{"compound": "2H-tungsten(IV) selenide", "method": "DFT (LDA)", "compression modulus [GPa]": 55, "measured": "bulk modulus = 72 GPa"}
{"compound": "NbC (niobium(IV) carbide)", "space_group": "Fm-3m", "system": "on the lattice of HfC", "method": "DFT-PBE", "compression modulus [GPa]": 176, "measured": "unstrained NbC (Fm-3m): bulk modulus = 320 GPa (298 K, isothermal)"}
{"compound": "N2ScTi", "space_group": "Pmmn", "method": "PET-MAD-S 1.6 (machine-learned potential)", "compression modulus [GPa]": 238}
{"compound": "HgCd4Te5", "space_group": "I-4", "method": "Stillinger-Weber (force field)", "compression modulus [GPa]": 43}
{"compound": "B8N7P", "space_group": "Cm", "method": "PET-MAD-S 1.6 (machine-learned potential)", "compression modulus [GPa]": 327}
{"compound": "cubic SrRuO3", "space_group": "Pm-3m", "method": "CHGNet 0.3.0 (machine-learned potential)", "compression modulus [GPa]": 156, "measured": "SrRuO3 (orthorhombic perovskite, Pnma): bulk modulus = 192 GPa (powder, 300 K, high-pressure XRD equation of state)"}
{"compound": "ZrTa2N3", "space_group": "C2/m", "method": "MACE-MPA-0 (machine-learned potential)", "compression modulus [GPa]": 304}
{"compound": "FeMn3Ni3Pt", "space_group": "P-4m2", "method": "PET-OMat-S (machine-learned potential)", "compression modulus [GPa]": 108}
{"compound": "SiTaZr", "space_group": "Ima2", "method": "MACE-MPA-0 (machine-learned potential)", "compression modulus [GPa]": 161}
{"compound": "LuTe (lutetium monotelluride)", "space_group": "Fm-3m", "system": "on the lattice of LuSe", "method": "DFT-PBEsol", "compression modulus [GPa]": 171}
{"compound": "ordered CdS0.5Se0.375Te0.125", "space_group": "P3m1", "method": "MACE-MPA-0 (machine-learned potential)", "compression modulus [GPa]": 43}
{"compound": "GeTaW", "space_group": "P3m1", "method": "PET-OMAD-S (machine-learned potential)", "compression modulus [GPa]": 164}
{"compound": "Al3As6Ga2In", "space_group": "P31m", "method": "DFT-r2SCAN", "compression modulus [GPa]": 72}
{"compound": "GeSi5Ta3", "space_group": "Cm", "method": "PET-OMat-S (machine-learned potential)", "compression modulus [GPa]": 168}
{"compound": "CoNi2Cu", "space_group": "R3m", "method": "EAM (force field)", "compression modulus [GPa]": 162}
{"compound": "BaEuV2O6", "space_group": "P4/mmm", "method": "PET-OMat-S (machine-learned potential)", "compression modulus [GPa]": 157}